orthorhombic YTaSi2 [Pmc2_1], (010) surface plane, slab thickness = 15.9 Å
functional: r2SCAN
calculated band gap: 0.00 eV

trigonal LuSc2N3 [P-3m1], (10-10) surface plane, slab thickness = 8.4 Å
functional: PBEsol
calculated band gap: 0.00 eV

In2CTe [R3m], (11-20) surface, 8.0 Å film
functional: r2SCAN
calculated band gap: 0.79 eV

elemental gallium, (0001)-oriented slab, ~12 Å thick
functional: vdW-DF2
calculated band gap: 0.00 eV

ferroelectric lithium metatantalate [R3c], (11-20) surface plane, slab thickness = 5.2 Å
functional: revPBE
calculated band gap: 3.90 eV
measured: bulk LiTaO3 (R3c): band gap = 4.7 eV

trigonal CaBe2As2 [P-3m1], (11-20) surface plane, slab thickness = 7.7 Å
functional: PBEsol+D3(BJ)
calculated band gap: 1.34 eV

orthorhombic ordered Si0.5Ge0.5 [Pmna], (100) surface plane, film thickness: 7.9 Å, termination: H
functional: LDA
calculated band gap: 1.06 eV
measured: Si0.5Ge0.5 (alloy, amorphous): optical gap = 1.43 eV (film, hydrogenated a-Si,Ge:H, about 50 at.% Ge, magnetron sputtered, Tauc plot)

tetragonal ordered Ba0.75Sr0.25FI [I4mm]
functional: HSE06@PBE
calculated band gap: 5.21 eV

Al2SeS [R3m], sheet, 3 layers
functional: PBE0@PBE
calculated band gap: 2.91 eV

cubic hafnium(IV) silicate [F-43m]
functional: HSE06
calculated band gap: 6.29 eV
measured: HfSiO4 (amorphous): band gap = 6.0 eV

monoclinic ordered Sn0.25Ge0.75S0.25Se0.75 [Pm]
functional: HSE06
calculated band gap: 1.40 eV

Mo2SiGe [P21], (100) surface, 4.9 Å film
functional: PBEsol
calculated band gap: 0.00 eV

wurtzite zinc(II) sulfide [P6_3mc], (10-10) surface plane, slab thickness = 6.5 Å
functional: HSE06
calculated band gap: 3.68 eV
measured: bulk ZnS (2H, P63mc): band gap = 3.91 eV (2 K, gap at Gamma)

Zr2TiNbN4 [C2/m], (010) surface, 4.7 Å film
functional: PBEsol
calculated band gap: 0.00 eV

chalcopyrite MgSnAs2, (110) surface plane, slab thickness = 4.3 Å
functional: PBEsol+D3(BJ)
calculated band gap: 1.24 eV

monoclinic ordered Sn0.5Ge0.5Se0.5S0.25Te0.25 [Pm]
functional: B3PW91
calculated band gap: 1.30 eV

orthorhombic In3P2As [Imm2]
functional: HSE06@PBE
calculated band gap: 0.86 eV

SnGeO4 [Cmmm], (100) surface, 13.1 Å film
functional: PBE0@PBE
calculated band gap: 2.83 eV

tetragonal double perovskite Sr2GaSbO6, (100) surface plane, slab thickness = 11.0 Å
functional: PBE0
calculated band gap: 3.32 eV
measured: bulk Sr2GaSbO6 (I4/m): band gap = 3.52 eV (powder, 295 K, diffuse reflectance)

α-Al2O3 [R-3c], (0001) surface, 4.4 Å film
functional: PBEsol
calculated band gap: 3.50 eV
measured: bulk Al2O3 (α, R-3c): band gap = 8.7 eV (single crystal)

gold, (111)-oriented slab, thickness ~13 Å, W replacing the outermost Au atoms
functional: PBEsol
calculated band gap: 0.00 eV

HfTaSSe3 [Cm], sheet, 2 layers
functional: r2SCAN+D3(BJ)
calculated band gap: 0.00 eV

monoclinic HfSi2N4 [Pm]
functional: PBE
calculated band gap: 2.39 eV

In3PAs2 [P3m1], (11-20) surface, 4.3 Å film
functional: HSE06
calculated band gap: 2.26 eV
measured: bulk In3PAs2 (alloy, F-43m): band gap = 0.7 eV (0 K, transmission edge and photoluminescence)

rhombohedral nickel monogermanide [R-3m]
functional: PBEsol
calculated band gap: 0.00 eV

rhombohedral Ga3B2As4Sb [R3m], (11-20) surface plane, slab thickness = 7.7 Å
functional: PBE
calculated band gap: 0.84 eV

Nb2CS2 [R-3m], sheet, 3 layers
functional: optB88-vdW
calculated band gap: 0.00 eV
measured: bulk Nb2CS2 (MXene): band gap = 0 eV (a metal, no gap)

AuCu3O2 [R-3m]
functional: optB86b-vdW
remark: doubtful: the gap is so narrow that the bands may be crossed or inverted
calculated band gap: 0.12 eV

SnO2 [I4/m], (100) surface, 16.2 Å film
functional: HSE06@PBE
calculated band gap: 2.02 eV
measured: SnO2 (P42/mnm): band gap = 3.6 eV (n-type)

orthorhombic CdHgZnTe3 [Imm2], (010) surface plane, slab thickness = 9.0 Å
functional: LDA
calculated band gap: 1.16 eV

triclinic In4AlGaP2As4 [P1]
functional: PBE0@PBE
calculated band gap: 1.83 eV

triclinic ordered K0.5Na1.5BaSnO4 [P1]
functional: LAK
calculated band gap: 2.06 eV